Simulation summary

| compound | space group | case | measured | functional | remark | result |
|---|---|---|---|---|---|---|
| SrTiNi2Zn | Amm2 | +1% biaxial strain in the (001) plane | - | PBEsol | - | density of states within about 0.2 eV of the Fermi level 0.858 states/eV per atom; energy relative to the unstrained cell 0.617 meV/atom; mean in-plane stress, positive in tension 0.682 GPa |
| hcp Ni | - | pressurized to 4.5 GPa | Ni (Fm-3m) at ambient pressure: saturation moment per atom 0.6 μB (bulk value) | AM05 | - | net magnetic moment 0.59 μB/atom |
| InGaB$_{2}$N$_{4}$ | No. 111 | - | - | PBE | - | elastic constant C13 151.0 GPa; elastic constant C33 430.0 GPa; elastic constant C44 143.2 GPa |
| In2GaAlN4 | Cm | +1.5% uniaxial strain along [100] | - | PBE | - | calculated band gap 0.68 eV |
| zircon LuVO$_{4}$ | - | uniaxially strained by +4.5% along [001] | unstrained LuVO4 (I41/amd): volume 12.80 Å³/atom (298 K, diffraction) | PBE | - | volume 13.3 Å³/atom |
| Li$_{3}$SrAlTe$_{4}$ | No. 215 | +1% (001) biaxial strain | - | HSEsol | - | calculated smallest direct gap 2.080 eV |
| Hf$_{3}$NbN$_{4}$ | No. 12 | - | - | PBEsol | - | shortest distance from N to its first shell of neighbours 2.196 Å; longest distance from N to its first shell of neighbours 2.287 Å |
| TaOsInZn | P4mm | at 8 GPa | - | PBEsol | - | lattice constant a 3.080 Å; lattice constant c 6.535 Å; density 14.77 g/cm³; mean distance to the nearest neighbour 2.624 Å; mean distance from the In site to its 14 nearest neighbours 2.983 Å |
| hexagonal NiSe | P63/mmc | at 7.5 GPa | - | r²SCAN | - | change in volume -5.167 % |
| Li2BiNbO6 | R-3 | on the lattice of Li2TaNbO6 | - | PBE | doubtful | hole mass (harmonic mean over directions) 1.992 m_e |
| KF | No. 225 | pressurized to 4 GPa | KF (Fm-3m) at ambient pressure: optical gap 9.8 eV (lowest absorption peak) | GW (G₀W₀@PBE) | - | calculated smallest direct gap 10.28 eV |
| ordered W$_{0.25}$Mo$_{0.75}$N | No. 10 | +1.2% (010) biaxial strain | - | r²SCAN+D3(BJ)-ATM | - | density of states within about 0.2 eV of the Fermi level 0.463 states/eV per atom |
| B$_{4}$PAs$_{2}$Sb | No. 25 | - | - | PBE | - | calculated smallest direct gap 0.818 eV |
| ordered Cd$_{0.25}$Zn$_{0.75}$ | No. 25 | - | - | PBEsol | - | density of states within about 0.2 eV of the Fermi level 0.269 states/eV per atom; mean Fermi velocity 11.01 10⁵ m/s |
| Mn$_{4}$O$_{3}$F$_{9}$ | No. 5 | - | - | PBE+U | - | lattice constant a 9.330 Å; lattice constant b 5.035 Å; lattice constant c 8.746 Å; β of the conventional cell 107.3 ° |
| ordered Ge$_{0.3125}$Si$_{0.6875}$ | No. 6 | - | - | PET-OMAD-S (machine-learned potential) | - | volume 20.8 Å³/atom |